Within r²SCAN, Re2FeB in P63/mmc is found to have a largest local moment of 3.10 Bohr magnetons, a magnetic polarization J of 0.00 T, an absolute spin polarisation at the Fermi level of 0.00 % and an E(lowest non-FM order) − E(FM) of -148 meV per magnetic atom.
Within r²SCAN+U, orthorhombic FeLaO3 in Pnma, #62 is found to have a largest local moment of 3.93 Bohr magnetons, a magnetic polarization J of 0.00 T and an E(lowest non-FM order) − E(FM) of -239 meV per magnetic atom. Measurements on it find an ordered moment of 4.65 μB (for Fe, 43 K, neutron powder diffraction) and a saturation magnetisation of 0.008294 T (weak ferromagnetism of canted antiferromagnet).
Within r²SCAN+rVV10, As3Cr3La in Pnma, #62 is found to have a largest local moment of 3.23 Bohr magnetons, a magnetic polarization J of 0.00 T, an absolute spin polarisation at the Fermi level of 0.00 % and an E(lowest non-FM order) − E(FM) of -203 meV per magnetic atom.
CrCuFeO3 in Cmcm, #63 was studied in r²SCAN+U (remark: the magnetic order is undecided), where its largest local moment equals 3.41 Bohr magnetons, its magnetic polarization J equals 0.81 T and its absolute spin polarisation at the Fermi level equals 24 %.
O6RuY2Zn in P21/m, #11 was studied in HSE (remark: the magnetic order is undecided), where its largest local moment equals 1.17 Bohr magnetons, its magnetic polarization J equals 0.19 T and its E(lowest non-FM order) − E(FM) equals 0.0 meV per magnetic atom.
Within r²SCAN+U, Cu3Nb2O12Tc2 in Pn-3, #201 is found to have a largest local moment of 1.56 Bohr magnetons, a magnetic polarization J of 0.17 T and an E(lowest non-FM order) − E(FM) of -163.9 meV per magnetic atom.
FeO3Yb in R3c, #161 was studied in r²SCAN, where its largest local moment equals 3.73 Bohr magnetons and its magnetic polarization J equals 0.00 T. In the lab, FeO3Yb (Pnma) shows a saturation magnetisation of 0.014288 T (weak ferromagnetism of canted antiferromagnet).
Within r²SCAN, CoMnN in P4/mmm, #123 is found to have a largest local moment of 3.12 Bohr magnetons, a magnetic polarization J of 0.66 T, an absolute spin polarisation at the Fermi level of 12 % and an E(lowest non-FM order) − E(FM) of -5 meV per magnetic atom.
HfO12Sr4V3 in Im-3m, #229 was studied in r²SCAN, where its largest local moment equals 0.79 Bohr magnetons, its magnetic polarization J equals 0.15 T and its E(lowest non-FM order) − E(FM) equals 16 meV per magnetic atom.
Within r²SCAN, Co3MnV4 in Im-3m, #229 is found to have a largest local moment of 1.47 Bohr magnetons, a magnetic polarization J of 0.71 T and an absolute spin polarisation at the Fermi level of 59 %.
Within r²SCAN, Co3Ge in P4/mmm, #123 is found to have a largest local moment of 2.16 Bohr magnetons, a magnetic polarization J of 1.28 T, an absolute spin polarisation at the Fermi level of 51 % and an E(lowest non-FM order) − E(FM) of 87 meV per magnetic atom.
Within r²SCAN+U, Bi12NiO20 in C2, #5 is found to have a largest local moment of 1.93 Bohr magnetons and a magnetic polarization J of 0.00 T.
Within r²SCAN, Fe2MgNi3Sb3 in P3m1, #156 is found to have a largest local moment of 3.32 Bohr magnetons, a magnetic polarization J of 0.00 T, an absolute spin polarisation at the Fermi level of 0.00 % and an E(lowest non-FM order) − E(FM) of -41 meV per magnetic atom.
Within r²SCAN, Ag2O5RuSc in Cm, #8 is found to have a largest local moment of 1.27 Bohr magnetons, a magnetic polarization J of 0.00 T, an absolute spin polarisation at the Fermi level of 38 % and an E(lowest non-FM order) − E(FM) of -163 meV per magnetic atom.
Within r²SCAN, Al2O5Ru in Pnna, #52 is found to have a largest local moment of 0.87 Bohr magnetons, a magnetic polarization J of 0.00 T, an absolute spin polarisation at the Fermi level of 0.00 % and an E(lowest non-FM order) − E(FM) of -47 meV per magnetic atom.
BaMn3S4 in P3121, #152 was studied in r²SCAN (remark: the magnetic order is undecided), where its largest local moment equals 4.17 Bohr magnetons, its magnetic polarization J equals 0.10 T and its E(lowest non-FM order) − E(FM) equals -152 meV per magnetic atom.
Within r²SCAN+U, Cl6Cu2Ni in C2/m, #12 is found to have a largest local moment of 1.67 Bohr magnetons, a magnetic polarization J of 0.00 T and an E(lowest non-FM order) − E(FM) of -2 meV per magnetic atom.
MoO7V2 in P21/c, #14 was studied in r²SCAN+U+rVV10, where its largest local moment equals 0.81 Bohr magnetons, its magnetic polarization J equals 0.22 T and its E(lowest non-FM order) − E(FM) equals 3 meV per magnetic atom.
Within r²SCAN, Fe2Ge2Mn in Pmma, #51 is found to have a largest local moment of 3.51 Bohr magnetons, a magnetic polarization J of 0.00 T, an absolute spin polarisation at the Fermi level of 0.00 % and an E(lowest non-FM order) − E(FM) of -28 meV per magnetic atom.
Within r²SCAN, Ga2RhV in P4/mmm, #123 is found to have a largest local moment of 1.98 Bohr magnetons, a magnetic polarization J of 0.00 T, an absolute spin polarisation at the Fermi level of 0.00 % and an E(lowest non-FM order) − E(FM) of -73 meV per magnetic atom.
Within GGA-PBEsol, FeGa7Mn2N10 in P-4m2, #115 is found to have a largest local moment of 1.51 Bohr magnetons, a magnetic polarization J of 0.00 T, an absolute spin polarisation at the Fermi level of 0.00 % and an E(lowest non-FM order) − E(FM) of -22 meV per magnetic atom.
Within r²SCAN+U, Mg2VO3 in I4/mmm is found to have a largest local moment of 2.18 Bohr magnetons, a magnetic polarization J of 0.00 T and an E(lowest non-FM order) − E(FM) of -199 meV per magnetic atom.
Within r²SCAN, IrNi11 in P-3m1, #164 is found to have a largest local moment of 0.85 Bohr magnetons, a magnetic polarization J of 0.81 T, an absolute spin polarisation at the Fermi level of 74 % and an E(lowest non-FM order) − E(FM) of 40 meV per magnetic atom.
C2VW in P63/mmc, #194 was studied in r²SCAN, where its largest local moment equals 0.72 Bohr magnetons, its magnetic polarization J equals 0.00 T, its absolute spin polarisation at the Fermi level equals 0.00 % and its E(lowest non-FM order) − E(FM) equals -5 meV per magnetic atom.